DFT results

Q: What does GLLB-SC give for GaAl2N3 (Immm) ((010) plane strained biaxially by +1.5%, remaining dimensions unchanged)?
A: The theoretical smallest direct gap is 4.608 eV.
Measurements on GaAl2N3 (alloy, P63mc) find a band gap of 4.87 eV (film, optical transmittance and reflectance).

Task: estimate the PBEsol+DMFT result for CaNi2As2 (I4/mmm).
Answer: largest lasting moment of a d shell in the paramagnet 0.059 μB, largest instantaneous moment of a d shell 0.959 μB and mass enhancement of the quasiparticles 1.257

Task: estimate the DFT-PBEsol result for NiCu2Si (I4/mmm).
Answer: lowest optical phonon at the zone centre (negative if imaginary) 146.0 cm⁻¹

Task: estimate the TM result for NaBaSF (P4/nmm).
Answer: theoretical smallest direct gap 3.397 eV

Task: estimate the mTASK result for In2BP3 (I-4m2).
Answer: theoretical band gap 1.00 eV

Q: What does HSE12s+SOC give for Zr3PtAl3Si2 (P-62m)?
A: The density of states within about 0.2 eV of the Fermi level is 0.606 states/eV per atom.

Task: estimate the mBJ result for In2GeTe (I-42d) (+0.8% equibiaxial strain in (001)).
Answer: theoretical smallest direct gap 0.438 eV

Task: estimate the DFT-PBEsol result for Ag3TaTe4 (P-43m).
Answer: formation energy -0.16 eV per atom